## tetragonal KNi2S2 (I4/mmm)
r²SCAN results
mean atomic volume: 18.1 Å^3/atom
measured: volume 18.44 Å³/atom (diffraction)

## monoclinic FePt8Zn2 (C2/m)
r²SCAN results
mean atomic volume: 14.7 Å^3/atom

## K4U3ZrSe8 (R-3m)
r2SCAN+rVV10 results
mean atomic volume: 28.8 Å^3/atom

## tetragonal CsTaN2 (I-42d)
r²SCAN results
mean atomic volume: 21.3 Å^3/atom

## orthorhombic Sr2Cu2FeAlO7 (Ima2)
r2SCAN+U results
mean atomic volume: 12.4 Å^3/atom

## orthorhombic Rb2SnSb (Pbcm)
r2SCAN+rVV10 results
mean atomic volume: 38.4 Å^3/atom

## cubic RhIrAl2 (Fm-3m)
r²SCAN results
mean atomic volume: 13.3 Å^3/atom

## tetragonal Y2Pd4AlSn3 (P-4m2)
r²SCAN results
mean atomic volume: 20.8 Å^3/atom

## tetragonal Hf5In4Al (P4/mmm)
r²SCAN results
mean atomic volume: 20.8 Å^3/atom

## triclinic Na7In3Se8 (P-1)
r2SCAN+rVV10 results
mean atomic volume: 25.8 Å^3/atom
measured: volume 26.41 Å³/atom (diffraction)

## Sc8SbAs3Te4 (R-3m)
r²SCAN results
mean atomic volume: 23.6 Å^3/atom

## orthorhombic CoPt6Ge (Fmmm)
r²SCAN results
mean atomic volume: 14.8 Å^3/atom

## tetragonal Cr2Pd9Ag (P4/mmm)
r²SCAN results
mean atomic volume: 15.0 Å^3/atom

## trigonal Hf6C2N3 (P-31m)
r²SCAN results
mean atomic volume: 13.0 Å^3/atom

## monoclinic Y2In3Si2 (C2/m)
r²SCAN results
mean atomic volume: 22.3 Å^3/atom

## trigonal PtAgBi2 (P-3m1)
r2SCAN+rVV10 results
mean atomic volume: 24.1 Å^3/atom

## orthorhombic Ca2Au (Pnma)
r²SCAN results
mean atomic volume: 28.6 Å^3/atom

## orthorhombic Bi2SnS4 (Pnma)
r2SCAN+rVV10 results
mean atomic volume: 24.8 Å^3/atom

## monoclinic titanium diarsenide (C2/m)
r²SCAN results
mean atomic volume: 17.5 Å^3/atom

## orthorhombic Nb5WMo6 (Immm)
r²SCAN results
mean atomic volume: 16.5 Å^3/atom

## tetragonal Ba3MgAg2 (P4/mmm)
r²SCAN results
mean atomic volume: 36.5 Å^3/atom

## orthorhombic CaPdAg2 (Cmcm)
r²SCAN results
mean atomic volume: 20.5 Å^3/atom

## tetragonal Ba2PoO4 (I4/mmm)
r²SCAN results
mean atomic volume: 18.8 Å^3/atom

## monoclinic CsPbPdCl6 (C2)
r2SCAN+rVV10 results
mean atomic volume: 32.5 Å^3/atom